Simulation summary

Task: estimate the DFT-PBEsol result for cubic strontium dichloride.
Answer: volume 27.6 Å³/atom
When it is measured, the volume is 28.23 Å³/atom (diffraction).

Task: estimate the DFT-PBEsol result for VTi2Zr2N5 (#44).
Answer: volume 10.2 Å³/atom

Q: What does DFT (LDA) give for In3Ga3SbAs5 (Cm)?
A: The volume is 25.8 Å³/atom.

Task: estimate the PET-MAD-S 1.6 (machine-learned potential) result for WTaHf3C5 (#44).
Answer: volume 11.6 Å³/atom

Task: estimate the DFT-PBEsol result for Ca4SbAsSe (P3m1).
Answer: volume 32.1 Å³/atom

Task: estimate the DFT-r2SCAN result for SiGeC4N8 (P-43m).
Answer: volume 22.0 Å³/atom

Q: What does DFT-PBEsol give for Zr2BaSrO6 (#123)?
A: The volume is 14.4 Å³/atom.

Q: What does DFT-PBEsol give for In5P4Sb (#160)?
A: The volume is 27.1 Å³/atom.

Task: estimate the PET-OMat-S+D3(BJ) (machine-learned potential) result for AlY2Sc3N6 (#5).
Answer: volume 11.9 Å³/atom

Task: estimate the DFT-PBE result for PbFe2S3 (Cmcm).
Answer: volume 18.9 Å³/atom

Task: estimate the DFT-PBE result for MgTe (magnesium telluride) (#216).
Answer: volume 34.4 Å³/atom
When MgTe (P63mc) is measured, the volume is 33.00 Å³/atom (diffraction).

Q: What does DFT-PBEsol give for L10 NiCo?
A: The volume is 10.4 Å³/atom.

Task: estimate the DFT (LDA) result for Sc2InN3 (P21/m).
Answer: volume 11.4 Å³/atom

Q: What does PET-OMAD-S (machine-learned potential) give for NaCl-type yttrium monoarsenide?
A: The volume is 23.8 Å³/atom.
Experiment gives YAs (Fm-3m) a volume of 24.21 Å³/atom (diffraction).

Q: What does DFT-PBE give for CoFeB (#57)?
A: The volume is 8.9 Å³/atom.

Q: What does DFT-PBEsol give for TiHfSiGe (#47)?
A: The volume is 16.2 Å³/atom.